Within DFT (PBEsol), bismuth tungsten oxide (Bi2WO6) in Aea2, orthorhombic (P = 2 GPa) (remark: without LO-TO splitting) is found to have a highest zone-center phonon of 986 cm⁻¹. When Bi2WO6 (orthorhombic Aurivillius, Pca21) at ambient pressure is measured, the highest zone-centre phonon is 816 cm⁻¹ (powder, 300 K, Raman).